DFT results

* MnO6SbSr2 in I4/mmm, no. 139: PBE+U a-axis length 5.595 Å, unit-cell edge length c 8.312 Å
* PdSe4Zr in P2/m, no. 10: revTPSS electronic DOS in a window of about ±0.2 eV centered on the Fermi energy 0.270 states/eV per atom
* Hf3ZrS4Se4 in P3m1, +0.8% biaxial strain in the (0001) plane: PBE+D3(BJ) a-axis length 7.388 Å, unit-cell edge length c 5.894 Å, density 6.382 g/cm3, mean NN distance 2.586 Å, minimum first-shell coordination distance d_min of Hf 2.538 Å, d_max from Hf to its first coordination shell 2.677 Å
* bismuth in P4/nmm, no. 129, at 0.5 GPa: SCAN (remark: doubtful) mean atomic volume 33.7 Å³ per atom; vs experiment: Bi (R-3m) at ambient pressure: volume 35.39 Å³/atom (diffraction)
* Ag3Fe2VO6 in C2/m: PBE+U a-axis length 5.367 Å, b 3.070 Å, unit-cell edge length c 18.77 Å, angle between the a and c axes of the conventional cell 90.40 °
* AlCHfNb in P-3m1, no. 164, +3% uniaxial strain along [0001]: TPSS electronic DOS in a window of about ±0.2 eV centered on the Fermi energy 0.345 states/eV per atom
* As2BGa in R3m, no. 160, +2% biaxial strain in the (10-10) plane: hybrid DFT (HSE06) (remark: doubtful: the step to a band edge, which was taken from another method's bands, may not hold here) theoretical smallest direct gap 0.774 eV
* CaGe2Mn2 in I4/mmm, no. 139: DFT (PBE) electronic DOS in a window of about ±0.2 eV centered on the Fermi energy 0.550 states/eV per atom, spin polarization ratio near the Fermi energy -31.94 %, largest on-site spin moment 2.342 μB; vs experiment: ordered moment 2.7 μB (for Mn, 2 K, neutron diffraction)
* CdO4Rh2 in Fd-3m, no. 227: HSE06@PBE theoretical band gap 2.46 eV
* Ba2SbVO6 in P4/mmm: DFT (PBE) mean atomic volume 13.8 Å³ per atom
* FeGa8Pr2 in P4/mmm, no. 123: DFT (PBE) E_form -0.41 eV per atom
* NbO4V in P2_1/c, no. 14: DFT (PBEsol) magnetic moment 0.33 μB/atom
* rhombohedral AgBiSe2 in R-3m, +1.6% biaxial strain in the (10-10) plane: BLYP theoretical smallest direct gap 0.914 eV
* Ge2Sc2Te5 in P-3m1, no. 164, +3% biaxial strain in the (0001) plane: DFT-LDA electron effective mass 0.70 m_0
* tetragonal germanium dioxide: HSE06@PBE theoretical smallest direct gap 3.431 eV; vs experiment: optical gap 5.35 eV (rutile, direct-allowed transition)
* SnS2, sheet, on the lattice of WS2: DFT (PBEsol) E_vac − E_F 5.28 eV